Formula & Space group & Case & Theory & Remark & Highest-frequency Γ mode without LO–TO splitting [cm^-1] & observed \\
\hline
Sn2Cu & Fm-3m & - & DFT-PBEsol & without LO-TO splitting & 133 & - \\
yttrium trialuminide & Fm-3m & - & PW91 & without LO-TO splitting & 238 & - \\
Al1 N2 Sc1 & Pna2_1 & - & DFT-PBEsol & without LO-TO splitting & 733 & - \\
Co5 Ir1 W2 & Amm2 & - & MACE-MPA-0 (machine-learned potential) & without LO-TO splitting & 264 & - \\
Au2 In6 Pb1 & P-3m1 & - & SevenNet-0 (machine-learned potential) & without LO-TO splitting & 101 & - \\
O5 S1 Sn1 & Pnma & - & SevenNet-0 (machine-learned potential) & without LO-TO splitting & 1167 & - \\
chalcopyrite-type zinc silicon phosphide & - & - & DFT-PBEsol & without LO-TO splitting & 483 & highest zone-centre phonon = 494 cm⁻¹ (optical phonon spectroscopy) \\
scandium tantalate & P-4m2 & - & DFT-r2SCAN & without LO-TO splitting & 689 & - \\
In1 Pt1 Tl1 & F-43m & constrained to the PtInAl lattice & DFT-PBEsol & without LO-TO splitting & 180 & - \\
Hf3 O8 Zr1 & Pmm2 & - & MACE-MPA-0+D3(BJ) (machine-learned potential) & without LO-TO splitting & 703 & - \\
Li2 Na2 S1 Se1 & R3m & - & SevenNet-0 (machine-learned potential) & without LO-TO splitting & 275 & - \\
Mg4 S3 Te1 & P3m1 & - & DFT-r2SCAN & without LO-TO splitting & 394 & - \\
AuCu5Sn6 & P-3m1 & - & PET-OMat-S (machine-learned potential) & without LO-TO splitting & 218 & - \\
hexagonal-diamond germanium & - & - & PET-OMAD-S (machine-learned potential) & without LO-TO splitting & 285 & highest zone-centre phonon = 299 cm⁻¹ (4-layer polytype, powder, Raman) \\
In3BN4 & P3m1 & - & SevenNet-0 (machine-learned potential) & without LO-TO splitting & 1126 & - \\
Si2 Ta1 Ti1 & P-6m2 & - & DFT (LDA) & without LO-TO splitting & 425 & - \\